Computed values

compound & symmetry & system & measured & theory & remark & result \\
\hline
Ba₂HfTiRh₂As₄ & C222 & - & - & DFT (PBEsol) & - & volume per atom 22 Å3/atom \\
Sc₄LiMg & P1̄ & - & - & DFT (PBEsol) & - & ΔH_f 0.1 eV/atom \\
LiTaO₂ & P6₃/mmc & - & - & r2SCAN meta-GGA & - & static ε_r 14 \\
GaAl₂P₃ & Cmc2₁ & - & - & r2SCAN meta-GGA & without LO-TO splitting & highest optical phonon frequency at Γ 451 cm-1 \\
CdBe₂S₂Se & Imm2 & - & - & DFT (PBEsol) & - & volume per atom 18 Å3/atom \\
Ta₂W₃Mn & R3̄m & - & - & AM05 & - & magnetization M 0.3 μB/atom \\
Cu₆GaGe & P6̄m2 & on the lattice of Cu6SnGe & - & LDA (VWN) & - & electronic DOS in a window of about ±0.2 eV centered on the Fermi energy 0.330 states/eV per atom \\
ZrSiC₂ & P3m1 & - & - & r2SCAN meta-GGA & - & volume per atom 13 Å3/atom \\
BiTe & Fm-3m & - & volume 33.85 Å³/atom (diffraction) & DFT (PBEsol) & - & volume per atom 33 Å3/atom \\
MgTe & F4̄3m & - & - & DFT (PBEsol) & - & G_H 11.68 GPa; Hill-averaged Young's modulus 31.67 GPa; C11 45.82 GPa; C12 31.88 GPa; C44 16.51 GPa; Poisson's ratio (Voigt–Reuss–Hill average) 0.355 \\
AgAlO2 & Pna21 & -2.4% biaxial strain in the (001) plane & unstrained AgAlO2 (Pna21): band gap 2.8 eV (powder) & r2SCAN meta-GGA & - & theoretical energy gap 1.3 eV \\
Ti₂Nb₃ & R3̄m & - & - & r2SCAN meta-GGA & doubtful & room-temperature resistivity 68 μΩ cm \\
Ca₂VAsO₇ & Cm & - & - & DFT (PBEsol) & - & lowest zone-center optical phonon frequency (negative if imaginary) 105.4 cm-1; average electronic part of the relative permittivity 3.407; orientationally averaged refractive index in the long-wavelength limit 1.846 \\
Sr2CaS3 & P-3m1 & - & - & M05 & - & theoretical energy gap 4.6 eV \\
Cs₂ZnGeCl₆ & Fm3̄m & - & - & HSE06 hybrid DFT & - & theoretical smallest direct gap 3.582 eV \\
Cd2Sn2As2BiSb & C2 & - & - & DFT (PBEsol) & - & lowest zone-center optical phonon frequency (negative if imaginary) 29.47 cm-1 \\